Simulation summary

PBEsol run on MnP-type NiSi(100) slab, 10.2 Å thick film finished: average nearest-neighbor distance = 2.264 Å, height difference between the highest and lowest nuclei in the film = 9.272 Å, shortest interatomic contact = 2.224 Å
PBEsol run on Cd4SSeTe2(010) slab (Cm, #8), 8.8 Å thick film finished: calculated smallest direct gap = 1.381 eV
LDA run on sillimanite (Al2SiO5) (Pnma), neutral Al vacancy (4-fold site), 32-atom cell finished: net spin magnetization integrated over the cell = 2.999 Bohr magnetons, highest spin magnetic moment among all atomic sites = 0.636 Bohr magnetons
PBEsol run on ScInN2 (R-3m, #166), C substituting for N, 1 in every 14 substituted finished: lattice constant a = 3.264 Å, unit cell dimension c = 15.57 Å, ⟨d⟩ from the doped site to its 6 NNs = 2.290 Å, relative change in mean atomic volume = 0.782 %
PBE run on Ti4Mo4C5 (Cm), neutral C vacancy (site 1 of 4), 26-atom cell finished: average outward relaxation of the first-neighbor shell around the defect = 0.022 Å, maximum host-atom displacement Δr_max = 0.073 Å
PBEsol run on BiSbSe3, sheet finished: conduction band minimum below the vacuum level = 5.03 eV
LDA run on orthorhombic SrHfO3(100) slab (Pnma, #62), 8.6 Å thick film finished: calculated E_g = 3.68 eV [measured: SrHfO3 (Pnma): band gap 6.1 eV (film, spectroscopic ellipsometry)]
PBE+D3(BJ) run on Ga4TeSe2S (P3m1, #156), Br substituting for S, 1 in every 4 substituted (remark: doubtful) finished: calculated largest spacing between adjacent energy levels near the Fermi level = 0.261 eV
PBE run on InAlSTe2, I substituting for Te (6-fold site) in a sheet, I doping level: 7.14% finished: z_max − z_min of the atomic positions = 6.815 Å, ⟨d⟩ from the doped site to its 6 NNs = 3.163 Å, relative change in area per atom = 0.568 %
r2SCAN run on ZnN2H4Se (P21, #4), Cd substituting for Zn, 1 in every 4 substituted finished: substitution energy E_sub = 0.39 eV
r2SCAN+rVV10 run on GaBN2(11-20) slab (P3m1, #156), 4.3 Å thick film finished: ionization potential (IP) = 5.41 eV
HSE06@PBE run on c-BP(110) slab, 16.1 Å thick film finished: calculated E_g = 1.20 eV [measured: bulk BP (F-43m): band gap 2.0 eV (298 K)]
SCAN run on rock-salt MgS (Fm-3m, #225) finished: volume = 17.4 Å3/atom [measured: volume 17.61 Å³/atom (diffraction)]
WC run on Pt2Al9 (P21/c), (001) surface, 8.8 Å film (remark: doubtful: it includes the strain energy of another functional's geometry) finished: γ_surf = 1.48 J m⁻²
HSE06@PBE run on Ge2Si (P-1) finished: calculated largest spacing between adjacent energy levels near the Fermi level = 0.889 eV, calculated gap between the highest occupied and lowest unoccupied levels = 0.889 eV
HSE06@PBE run on InAlPAs (P3m1) finished: calculated largest spacing between adjacent energy levels near the Fermi level = 1.403 eV, calculated gap between the highest occupied and lowest unoccupied levels = 1.403 eV
mBJ run on SnGe2SiO8 (Cmmm), neutral O vacancy (next to 2 Ge and 1 Sn), 24-atom cell finished: calculated largest spacing between adjacent energy levels near the Fermi level = 3.190 eV, calculated gap between the highest occupied and lowest unoccupied levels = 3.190 eV
r2SCANh run on Li2PNO6 (R32, #155), Pt substituting for Li, Pt doping level: 12.5% (remark: doubtful) finished: calculated largest spacing between adjacent energy levels near the Fermi level = 1.672 eV
r2SCAN run on zinc-blende SiC, In substituting for Si, 1 in every 16 substituted (remark: doubtful) finished: net spin magnetization integrated over the cell = 0.341 Bohr magnetons, highest spin magnetic moment among all atomic sites = 0.028 Bohr magnetons
rVV10 run on HfZrBr4Cl4 (P2, #3) (remark: doubtful: it includes the strain energy of another functional's geometry) finished: E_form = -1.86 eV per atom
PBEsol run on K2Sb2ZrS6 (P-3, #147), neutral vacancy on the Sb sublattice, 33-atom supercell (remark: doubtful) finished: net spin magnetization integrated over the cell = 0.359 Bohr magnetons, highest spin magnetic moment among all atomic sites = 0.013 Bohr magnetons
r2SCAN run on Ti2CN (R-3m, #166) finished: density of electronic states g(E) within roughly 0.2 eV on either side of the Fermi level = 0.309 states/eV per atom, mean Fermi velocity ⟨v_F⟩ = 6.409 10⁵ m/s
LDA run on Hf2SSe3 (Pm, #6) finished: hole effective mass (harmonic mean over directions) = 0.254 m0
PBEsol+D3(BJ) run on AgBiPI(11-20) slab (R3m, #160), 6.1 Å thick film (remark: doubtful: it includes the strain energy of another functional's geometry) finished: γ_surf = 0.70 J m⁻²